1. gamma-AlTi: DFT (LDA) electronic density of states near the Fermi level (within about 0.2 eV) 0.854 states/eV per atom, average Fermi velocity 3.873 10⁵ m/s
2. lead bismuth selenide PbBi2Se4, 2D form: PBE+SOC electron affinity χ 5.30 eV
3. SnO2 (P6222): PBE0@PBE calculated minimum direct band gap 4.505 eV; vs experimental value: SnO2 (rutile, P42/mnm): band gap 3.54 eV (298 K, direct)
4. GdRh3B (Pm-3m), +1.5% shear strain between [110] and [001]: DFT (r2SCAN) net spin moment 1.27 μ_B/atom; vs experimental value: unstrained GdRh3B (cubic perovskite, Pm-3m): saturation moment per atom 1.384 μB (powder, in a saturating field, SQUID magnetometry)
5. SnGe (F-43m): RPBE Hill-averaged shear modulus G_H 28.49 GPa, Hill Young's modulus E_H 69.76 GPa, elastic stiffness c11 70.29 GPa, elastic stiffness c12 28.17 GPa, elastic stiffness c44 34.87 GPa
6. lutetium indium oxide LuIn3O6 (No. 8), on the lattice of GaIn3O6: LAK calculated minimum direct band gap 2.596 eV
7. scandium copper gallium oxide ScCu2GaO4 (No. 164): DFT (PBEsol) m_e* 0.47 mₑ
8. Si3C2Ge (P63mc): TPSS average volume per atom 13.0 Å³/atom